{"compound": "pyrite FeS2", "method": "HSE06", "computed width of the largest electronic gap close to EF [eV]": 2.048, "computed E_gap (HOMO-LUMO) [eV]": 2.048}
{"compound": "ordered W0.5Mo0.5TeS0.5Se0.5", "space_group": "P1", "system": "Mo_W^0 (site 2 of 2), 24-atom simulation cell", "method": "r2SCAN+rVV10", "computed width of the largest electronic gap close to EF [eV]": 0.789, "computed E_gap (HOMO-LUMO) [eV]": 0.789}
{"compound": "InNbO4", "space_group": "P2/c", "method": "B3LYP", "computed width of the largest electronic gap close to EF [eV]": 5.061, "computed E_gap (HOMO-LUMO) [eV]": 5.061}
{"compound": "defect chalcopyrite CdGa2Se4", "system": "Va_Se^0, 35-atom simulation cell", "method": "PBE", "computed width of the largest electronic gap close to EF [eV]": 1.467, "computed E_gap (HOMO-LUMO) [eV]": 1.467, "measured": "undoped CdGa2Se4 (I-4): band gap 2.43 eV (single crystal, photoelectric measurements)"}
{"compound": "SiGe", "space_group": "P63mc", "method": "r2SCAN", "computed width of the largest electronic gap close to EF [eV]": 0.605, "computed E_gap (HOMO-LUMO) [eV]": 0.605, "measured": "Si0.5Ge0.5 (alloy, amorphous): optical gap 1.43 eV (film, hydrogenated a-Si,Ge:H, about 50 at.% Ge, magnetron sputtered, Tauc plot)"}
{"compound": "Ba3AlAs3", "space_group": "Cmce", "system": "Cu_i^0, 28-atom simulation cell", "method": "PBE", "computed width of the largest electronic gap close to EF [eV]": 0.623, "computed E_gap (HOMO-LUMO) [eV]": 0.000}
{"compound": "Al2PAs", "space_group": "R3m", "system": "neutral Al vacancy (next to 3 As and 1 P), 28-atom cell", "method": "LDA", "remark": "doubtful: the moment doesn't fit the electron count, so bands are partly filled on this k-mesh", "computed width of the largest electronic gap close to EF [eV]": 0.982, "computed E_gap (HOMO-LUMO) [eV]": 0.000}
{"compound": "Ga2NbSbO8", "space_group": "Cm", "method": "HSE06@PBE", "computed width of the largest electronic gap close to EF [eV]": 4.238, "computed E_gap (HOMO-LUMO) [eV]": 4.238}
{"compound": "ordered Mg2Ge0.5Si0.5O4", "space_group": "P3m1", "system": "Va_Mg^0 (site 2 of 2), 28-atom simulation cell", "method": "PBE", "computed width of the largest electronic gap close to EF [eV]": 3.555, "computed E_gap (HOMO-LUMO) [eV]": 0.000}
{"compound": "rhombohedral BiFeO3", "space_group": "R3c", "system": "neutral O interstitial, 30-atom cell", "method": "PBE", "computed width of the largest electronic gap close to EF [eV]": 0.873, "computed E_gap (HOMO-LUMO) [eV]": 0.873}
{"compound": "Mg3Zn4O7", "space_group": "R3m", "system": "Va_O^0 (site 4 of 7), 42-atom simulation cell", "method": "PBE+D3", "computed width of the largest electronic gap close to EF [eV]": 0.827, "computed E_gap (HOMO-LUMO) [eV]": 0.827}
{"compound": "ordered MoS0.75Se0.5Te0.75", "space_group": "Cm", "method": "PBE", "computed width of the largest electronic gap close to EF [eV]": 0.609, "computed E_gap (HOMO-LUMO) [eV]": 0.609}
{"compound": "MoSTe", "system": "Va_Mo^0 in a sheet, supercell of 36 atoms at an in-plane biaxial strain of +1%", "method": "HSE06", "remark": "doubtful", "computed width of the largest electronic gap close to EF [eV]": 0.469}
{"compound": "ordered Ga0.75Al0.25P", "space_group": "P-4m2", "system": "As_P (next to 4 Ga), 1 out of 16", "method": "HSE06@PBE", "computed width of the largest electronic gap close to EF [eV]": 2.177, "computed E_gap (HOMO-LUMO) [eV]": 2.177}
{"compound": "rhodochrosite (MnCO3)", "method": "LDA+U", "computed width of the largest electronic gap close to EF [eV]": 3.605, "computed E_gap (HOMO-LUMO) [eV]": 3.605}
{"compound": "MgI2O6", "space_group": "P3", "system": "Va_O^0 (next to 1 I and 1 Mg), 27-atom simulation cell", "method": "HSE06@PBE", "computed width of the largest electronic gap close to EF [eV]": 3.061, "computed E_gap (HOMO-LUMO) [eV]": 3.061}
{"compound": "CrF3", "space_group": "R-3c", "method": "WC", "computed width of the largest electronic gap close to EF [eV]": 1.161, "computed E_gap (HOMO-LUMO) [eV]": 1.161}
{"compound": "TiSiC2", "space_group": "P3m1", "system": "Bi substituting for Si (site 1 of 3), 11.1% Bi", "method": "revPBE", "computed width of the largest electronic gap close to EF [eV]": 0.881, "computed E_gap (HOMO-LUMO) [eV]": 0.000}
{"compound": "B2CSe", "space_group": "R3m", "method": "HSE06", "computed width of the largest electronic gap close to EF [eV]": 1.421, "computed E_gap (HOMO-LUMO) [eV]": 1.421}
{"compound": "ordered Ga0.6Al0.4As0.4Sb0.6", "space_group": "Cm", "system": "Ga_Al^0, 30-atom simulation cell", "method": "HSE06@PBE", "computed width of the largest electronic gap close to EF [eV]": 0.894, "computed E_gap (HOMO-LUMO) [eV]": 0.894}
{"compound": "zinc-blende SnC", "space_group": "F-43m", "system": "Bi substituting for Sn, 1 in 16", "method": "PBE+D3(BJ)", "computed width of the largest electronic gap close to EF [eV]": 0.358, "computed E_gap (HOMO-LUMO) [eV]": 0.000}
{"compound": "2H-ZnSe", "system": "at a (0001) biaxial strain of +0.75%", "method": "WC", "computed width of the largest electronic gap close to EF [eV]": 1.478, "computed E_gap (HOMO-LUMO) [eV]": 1.478, "measured": "unstrained ZnSe (wurtzite, P63mc): band gap 2.83 eV (300 K)"}
{"compound": "GeSi4C5", "space_group": "P3m1", "system": "Al substituting for Ge, 1 in 4", "method": "PBEsol", "computed width of the largest electronic gap close to EF [eV]": 1.134, "computed E_gap (HOMO-LUMO) [eV]": 0.000}
{"compound": "ordered WS1.5Se0.5", "space_group": "P-3m1", "system": "As_Se, 1 out of 6", "method": "r2SCAN+rVV10", "computed width of the largest electronic gap close to EF [eV]": 0.683, "computed E_gap (HOMO-LUMO) [eV]": 0.000}
{"compound": "tetragonal LiBO2", "system": "Co_B, 1 out of 8", "method": "PBEsol", "computed width of the largest electronic gap close to EF [eV]": 3.755, "computed E_gap (HOMO-LUMO) [eV]": 0.184, "measured": "undoped LiBO2 (P21/c): optical gap 7.56 eV (vacuum-UV transmission cutoff)"}
{"compound": "LiOH", "space_group": "P4/nmm", "system": "under -1% of biaxial strain in the (001) plane", "method": "PBE", "computed width of the largest electronic gap close to EF [eV]": 4.406, "computed E_gap (HOMO-LUMO) [eV]": 4.406}
{"compound": "WSSe", "space_group": "P-6m2", "system": "S_i^0, 24-atom simulation cell", "method": "r2SCAN+rVV10", "computed width of the largest electronic gap close to EF [eV]": 0.607, "computed E_gap (HOMO-LUMO) [eV]": 0.607, "measured": "WSSe (P3m1): optical gap 1.89 eV (film, 1 layer, 4 K, reflectance contrast and photoluminescence)"}
{"compound": "InS", "space_group": "R3m", "system": "Va_S^0 (site 1 of 2), 28-atom simulation cell", "method": "PBE+D3(BJ)", "computed width of the largest electronic gap close to EF [eV]": 0.911, "computed E_gap (HOMO-LUMO) [eV]": 0.911, "measured": "undoped InS (β, orthorhombic, Pnnm): band gap 2.07 eV (indirect)"}
{"compound": "1T-GeI2", "system": "Mg_Ge, 1 out of 9", "method": "HSE06@PBE", "computed width of the largest electronic gap close to EF [eV]": 2.695, "computed E_gap (HOMO-LUMO) [eV]": 2.695, "measured": "undoped GeI2 (P-3m1): band gap 2.59 eV (optical measurement)"}
{"compound": "ordered Sn0.5Si2.5N4", "space_group": "Pm", "system": "Se_N (site 6 of 8), 1 out of 16", "method": "B3LYP", "remark": "doubtful", "computed width of the largest electronic gap close to EF [eV]": 1.329}
{"compound": "LuGaO3", "space_group": "P3m1", "system": "Zr_Lu, -3.6% biaxial strain in the (0001) plane (indexed on the ordered cell), 25% Zr doping", "method": "SCAN", "computed width of the largest electronic gap close to EF [eV]": 1.943, "computed E_gap (HOMO-LUMO) [eV]": 0.000}
{"compound": "Al2AsPO8", "space_group": "I-4", "method": "AM05", "computed width of the largest electronic gap close to EF [eV]": 4.644, "computed E_gap (HOMO-LUMO) [eV]": 4.644}